Within optB88-vdW, a neutral Ge vacancy defect (VGe) (site 5 of 5) in SnGe7 (space group Amm2) (supercell of 32 atoms, under tin-rich conditions) (remark: doubtful: it includes the strain energy of another functional's geometry) is found to have a defect formation energy of 2.27 eV. Se-site As (AsSe) (next to 3 W) in TaWSe4 (space group P-6m2) (25% As-doped, under +0.5% (0001) epitaxial strain) was studied in rev-vdW-DF2, where its density of states within about 0.4 eV of the Fermi level equals 0.629 states/eV per atom. A two-dimensional (2D) nanosheet of 3R-MoSe2 (3 ML) was studied in DFT-LDA (remark: doubtful), where its ionization potential equals 5.26 eV. Neutral antisite Cu on the Al sublattice (CuAl) in chalcopyrite CuAlSe2 (32-atom supercell) was studied in r²SCAN+rVV10 (remark: doubtful: the moment doesn't fit the electron count, so bands are partly filled on this k-mesh), where its net spin moment of the cell equals 0.581 μB and its largest spin moment on one atom equals 0.059 μB. The (11-20) facet of KO3Cl phase II (thickness t = 5.7 Å) was studied in HSE06@PBE, where its electron affinity equals 0.82 eV. Ti4GeSi7 (space group C2) was studied in GGA-PBE, where its density of states within about 0.4 eV of the Fermi level equals 0.362 states/eV per atom. Within DFT-LDA, MgGeO3 (space group C2/m) is found to have a mean electron mass of 0.30 electron masses. MnCoSi (space group Pnma) was studied in revPBE, where its calculated band gap equals 0.00 eV. The (11-20) surface of GaBNSb (space group R3m) (5.2 Å film) was studied in GGA-PBEsol, where its work function equals 4.55 eV. Within GGA-PBE, the (11-20) surface of TaNbC (space group P3m1) (9.3 Å film) is found to have a work function of 3.55 eV. A neutral Ti vacancy in HfTiSi2 (space group Pmc21) (32-atom cell, from the pure elements) was studied in GGA-PBEsol, where its defect formation energy equals 3.58 eV. MgCdZn6O8 (space group Pm) was studied in SevenNet-0 (machine-learned potential), where its energy of formation equals -1.55 eV per atom. Within HSE06@PBE, the (010) facet of Ga3Al2P5 (space group Cm) (thickness t = 3.8 Å) is found to have an ionization potential of 6.23 eV. Experiment gives KZnF3 (Pm-3m) a volume of 13.29 Å³/atom (diffraction). Within DFT-LDA, perovskite KZnF3 is found to have a volume of 12.7 Å³ per atom. The (100) surface of Zn5S4Te (space group I-4m2) (5.9 Å film) was studied in GGA-PBEsol (remark: doubtful: the cells may differ in a second way, such as a distortion that only some of them made, so their differences needn't come from the stated change), where its electron affinity equals 3.74 eV. Within PBE+D2, a two-dimensional (2D) nanosheet of Ge2CO2 (space group I-4m2) (5 ML) is found to have an ionization potential of 7.50 eV. Within DFT-LDA, the (111) facet of L12 Ag3In (thickness t = 4.8 Å) (remark: doubtful) is found to have a density of states within about 0.2 eV of the Fermi level of 0.189 states/eV per atom. WC-type TaAs was studied in SCAN, where its density of states within about 0.4 eV of the Fermi level equals 0.159 states/eV per atom. Within PW91, a two-dimensional (2D) nanosheet of Ge6Te5S is found to have an energy of mixing from GeTe and GeS as such sheets of 10.83 meV/atom. Within DFT-LDA, a thin (100)-oriented layer of NiSi (about 10 Å thick, with germanium in place of the outermost silicon) is found to have a calculated band gap of 0.00 eV. The (010) facet of Ta2As3P (space group Cm) (thickness t = 10.0 Å) was studied in GGA-PBEsol, where its mean distance to the nearest neighbour equals 2.525 Å, its distance between the film's outermost nuclei equals 8.582 Å and its shortest distance between two atoms equals 2.411 Å. Experiment gives NiSi2 (Fm-3m) a work function of 5.03 eV. Within DFT-LDA, the (111) surface of NiSi2 (space group Fm-3m) (6.2 Å film) is found to have a work function of 4.72 eV. Within PET-OMAD-S (machine-learned potential), HfZr (space group R-3m) is found to have a volume of 21.9 Å³ per atom. Within SevenNet-l3i5 (machine-learned potential), N-site O (ON) (next to 3 Ga and 3 Sc) in Sc3Ga2N5 (space group C2/m) (on 1 of 15 sublattice sites) is found to have a substitution energy of -2.80 eV.